{"compound": "MgCd3Zn2Se6", "space_group": "P3m1", "method": "r2SCAN+rVV10", "E_form [eV atom⁻¹]": -0.85}
{"compound": "AgBiO2", "space_group": "C2/m", "method": "PBEsol", "remark": "without LO-TO splitting", "maximum zone-center phonon frequency (no LO-TO splitting) [1/cm]": 579}
{"compound": "PdPt3Sn4", "space_group": "Pm", "method": "r²SCAN", "average distance between Pd and its 10 nearest neighbours [Å]": 2.912, "average distance between Pt and its 10 nearest neighbours [Å]": 2.914}
{"compound": "Ti2VAlC2", "space_group": "P3m1", "method": "MACE-MPA-0 (machine-learned potential)", "min. optical phonon freq. at Γ (imag. as negative) [1/cm]": 72.13}
{"compound": "InGa2Sb3", "space_group": "Cmc21", "method": "PBEsol", "E_form [eV atom⁻¹]": -0.09}
{"compound": "Ga4Al2P5Sb", "space_group": "P3m1", "method": "GFN1-xTB (tight binding)", "min. optical phonon freq. at Γ (imag. as negative) [1/cm]": 24.26}
{"compound": "La2NiPd", "space_group": "P4/mmm", "method": "mBEEF", "E_form [eV atom⁻¹]": -0.54}
{"compound": "SrCaAuSb", "space_group": "F-43m", "system": "uniaxial [100] strain of +1.5%, laterally clamped", "method": "r²SCAN", "energy relative to the unstrained structure [meV/atom]": 1.401, "uniaxial normal stress (compression negative) [GPa]": 1.038}
{"compound": "Fr2ZnF4", "space_group": "I4/mmm", "method": "r²SCAN", "effective mass of electrons [m0]": 0.37}
{"compound": "C40 chromium disilicide", "system": "at 10 GPa", "method": "evGW@r2SCAN", "calculated minimum vertical band gap [eV]": 0.902, "experiment": "CrSi2 (P6222) at ambient pressure: smallest direct gap = 0.67 eV (optical absorption)"}
{"compound": "ordered Mg0.25Zn0.75Te", "space_group": "P-4m2", "method": "HSEsol", "calculated band-gap energy [eV]": 2.21, "experiment": "Mg0.25Zn0.75Te (alloy, F-43m): band gap = 2.4 eV (UV-vis-NIR transmittance)"}
{"compound": "BiCuO2", "space_group": "P63/mmc", "method": "PET-OMAD-S (machine-learned potential)", "bulk modulus B [GPa]": 103}